First-principles data

Formula  Symmetry  Case  experiment  Method  Remark  Result
orthorhombic Au₄In₃Sn  Pmm2  uniaxial strain ∥ [001]: -3.6%  -  r2SCAN+rVV10  -  DOS near E_F (about ±0.2 eV) 0.296 states/eV per atom; σ_uniaxial (tensile > 0) -2.248 GPa
orthorhombic FeBiCl  Pmn2₁  -  -  DFT (PBEsol)  -  DOS near E_F (about ±0.2 eV) 0.780 states/eV per atom; spin polarization near the Fermi level -50.47 %; maximum spin magnetic moment on a single atom 2.401 Bohr magnetons
hexagonal Ti₄InAlN₂  P6̄m2  +2.4% (112̄0) biaxial strain, out-of-plane dimension fixed  -  DFT-LDA  -  DOS near E_F (about ±0.2 eV) 0.518 states/eV per atom
rhombohedral CuMgSe₂  R3m  uniaxial ε_[0001] = +2%, ε_⊥ = 0  -  r2SCAN meta-GGA  -  DOS near E_F (about ±0.2 eV) 0.583 states/eV per atom; average Fermi velocity 3.496 10⁵ m/s
cubic HfIr₃  Pm3̄m  -  -  r2SCAN+rVV10  -  DOS near E_F (about ±0.2 eV) 0.631 states/eV per atom; average Fermi velocity 5.180 10⁵ m/s; G_Hill 174.2 GPa; VRH-averaged elastic modulus E 440.4 GPa; second-order elastic constant C11 465.5 GPa; second-order elastic constant C12 234.2 GPa
monoclinic Ti₂HfMoC₄  P2/m  -  -  optB86b-vdW  -  DOS near E_F (about ±0.2 eV) 0.384 states/eV per atom
cubic Au₃Al  Pm3̄m  -  -  DFT (PBEsol)  -  DOS near E_F (about ±0.2 eV) 0.323 states/eV per atom; average Fermi velocity 10.84 10⁵ m/s; G_Hill 25.96 GPa; VRH-averaged elastic modulus E 73.90 GPa; second-order elastic constant C11 184.3 GPa; second-order elastic constant C12 149.5 GPa
TaWS4  P-6m2  -  -  r2SCAN meta-GGA  -  DOS near E_F (about ±0.2 eV) 0.398 states/eV per atom
Bh CoPt  P-6m2  on the lattice of CoAg  unstrained CoPt (P4/mmm): ordered moment 1.7 μB (powder, for Co, neutron diffraction)  optB86b-vdW  -  DOS near E_F (about ±0.2 eV) 1.120 states/eV per atom; average Fermi velocity 3.610 10⁵ m/s; spin polarization near the Fermi level -66.07 %; maximum spin magnetic moment on a single atom 1.942 Bohr magnetons
S  Pbam  +1% uniaxial strain along [001]  -  r2SCAN+rVV10  -  DOS near E_F (about ±0.2 eV) 0.474 states/eV per atom; average Fermi velocity 7.676 10⁵ m/s
CdGeN2  P3m1  +3% biaxial strain in the (0001) plane  -  DFT-LDA  -  DOS near E_F (about ±0.2 eV) 0.144 states/eV per atom; strain energy 16.13 meV/atom; ⟨σ_∥⟩ (tension positive) 6.266 GPa
orthorhombic PbSiGe₆  Amm2  -  -  DFT (PBE)  doubtful: the k-mesh, or the interpolation on it, may be too coarse  DOS near E_F (about ±0.2 eV) 0.083 states/eV per atom
tetragonal PbSnO₂S  I4mm  -  -  DFT (PBEsol)  -  DOS near E_F (about ±0.2 eV) 0.350 states/eV per atom
tetragonal Cd₂TeS  P4/mmm  -  -  DFT (PBEsol)  -  DOS near E_F (about ±0.2 eV) 0.220 states/eV per atom; average Fermi velocity 5.489 10⁵ m/s
CrB-type YSi  -  -2.4% (100) biaxial strain  -  DFT-LDA  -  DOS near E_F (about ±0.2 eV) 0.514 states/eV per atom; average Fermi velocity 4.401 10⁵ m/s
cubic MnRh₂Lu  Fm3̄m  lattice parameters set to MnRh₂Ti values  -  DFT (PBEsol)  -  DOS near E_F (about ±0.2 eV) 0.382 states/eV per atom; average Fermi velocity 2.843 10⁵ m/s; spin polarization near the Fermi level 21.19 %; G_Hill 84.02 GPa; VRH-averaged elastic modulus E 227.5 GPa; second-order elastic constant C11 340.1 GPa
InAl3C3  P-6m2  -  -  PBE+D3+SOC  -  DOS near E_F (about ±0.2 eV) 0.254 states/eV per atom
tetragonal Fe₂Co₃Pt₃  P4mm  uniaxial strain ∥ [100]: +1%  -  PW91  -  DOS near E_F (about ±0.2 eV) 0.825 states/eV per atom; spin polarization near the Fermi level -35.77 %; maximum spin magnetic moment on a single atom 2.917 Bohr magnetons
monoclinic HfSnSe₃Te  Cm  +2% (100) biaxial strain  -  PBE+D3(BJ)  -  DOS near E_F (about ±0.2 eV) 0.376 states/eV per atom; ⟨σ_∥⟩ (tension positive) 1.729 GPa
monoclinic NbWSi₄  C2/m  -1% (001) biaxial strain  -  r2SCAN meta-GGA  -  DOS near E_F (about ±0.2 eV) 0.248 states/eV per atom; strain energy 4.141 meV/atom; ⟨σ_∥⟩ (tension positive) -4.633 GPa
cubic LiC  F4̄3m  -  -  r2SCAN meta-GGA  -  DOS near E_F (about ±0.2 eV) 1.095 states/eV per atom; average Fermi velocity 3.735 10⁵ m/s
orthorhombic ZrNb₂TiSi₄  Pmm2  -  -  DFT (PBE)  -  DOS near E_F (about ±0.2 eV) 0.563 states/eV per atom
Ti4VCN4  R3m  +1.5% biaxial strain in the (0001) plane  -  revPBE  -  DOS near E_F (about ±0.2 eV) 0.480 states/eV per atom
InCuF2Cl2  P4mm  -  -  vdW-DF-cx  -  DOS near E_F (about ±0.2 eV) 0.211 states/eV per atom